Calculated properties

[r2SCAN+D3(BJ)] La4PtPS2 in P2/m: density of states within about 0.2 eV of the Fermi level = 0.695 states/eV per atom
[PBEsol] GdNiSb2 in P4/nmm: density of states within about 0.2 eV of the Fermi level = 0.675 states/eV per atom, spin polarisation near the Fermi level = -15.03 %, largest spin moment on one atom = 6.771 μB
[PBEsol] LiCuAg3Zn4 in Imm2, +1.5% biaxial strain in the (010) plane: density of states within about 0.2 eV of the Fermi level = 0.271 states/eV per atom, energy relative to the unstrained cell = 3.436 meV/atom, mean in-plane stress, positive in tension = 2.515 GPa
[r2SCAN+SOC] MoP2 (molybdenum phosphide) in C2/m, +2.4% uniaxial strain parallel to [001]: density of states within about 0.2 eV of the Fermi level = 0.201 states/eV per atom, energy relative to the unstrained cell = 8.191 meV/atom, uniaxial stress, positive in tension = 7.620 GPa
[PBEsol] NiPt intermetallic in Amm2: density of states within about 0.2 eV of the Fermi level = 1.663 states/eV per atom, spin polarisation near the Fermi level = -63.21 %, largest spin moment on one atom = 0.789 μB; vs lab value: Ni0.5Pt0.5 (alloy, Fm-3m): ordered moment = 0.28 μB (for Ni, magnetic diffuse neutron scattering)
[WC] Y4N3 (yttrium nitride) in R-3m, external pressure of 16 GPa (remark: doubtful: the average over energy may be far from the value at the Fermi level itself, and can even change the other way): density of states within about 0.2 eV of the Fermi level = 0.217 states/eV per atom
[optB86b-vdW+U+SOC] NdPt2Si2 (neodymium platinum silicide) in I4/mmm: density of states within about 0.2 eV of the Fermi level = 0.650 states/eV per atom, largest spin moment on one atom = 2.831 μB, largest orbital moment on one atom, in size = 1.601 μB
[r2SCAN] Mg4Co intermetallic in Ibam: density of states within about 0.2 eV of the Fermi level = 0.377 states/eV per atom, spin polarisation near the Fermi level = -14.12 %, largest spin moment on one atom = 1.523 μB
[HSE06] ordered Ta0.75Nb0.25 in Cmcm, +3.38% shear, axes [001] and [100]: density of states within about 0.2 eV of the Fermi level = 1.055 states/eV per atom
[LAK] W2TiTe6 (tungsten titanium telluride) in P-6m2: density of states within about 0.2 eV of the Fermi level = 0.169 states/eV per atom
[r2SCAN] TiCuAg3Al intermetallic in Amm2: density of states within about 0.2 eV of the Fermi level = 0.351 states/eV per atom
[MS1] TiNi2Ga intermetallic in P4/mmm, -0.8% (001) biaxial strain: density of states within about 0.2 eV of the Fermi level = 0.699 states/eV per atom, mean Fermi velocity = 3.448 10⁵ m/s, energy relative to the unstrained cell = 0.807 meV/atom, mean in-plane stress, positive in tension = -1.234 GPa
[MS2] Rh3Al4 intermetallic in R-3m: density of states within about 0.2 eV of the Fermi level = 0.481 states/eV per atom
[SOGGA] Mo2IrPt5 intermetallic in Amm2, (001) biaxial strain, ε_∥ = +2%, ε_⊥ = 0: density of states within about 0.2 eV of the Fermi level = 0.830 states/eV per atom, energy relative to the unstrained cell = 24.81 meV/atom, mean in-plane stress, positive in tension = 12.97 GPa
[WC] CoTi2S4 in C2/m, at 6 GPa: density of states within about 0.2 eV of the Fermi level = 0.570 states/eV per atom
[LDA] Ir7Sb in Fm-3m: density of states within about 0.2 eV of the Fermi level = 0.785 states/eV per atom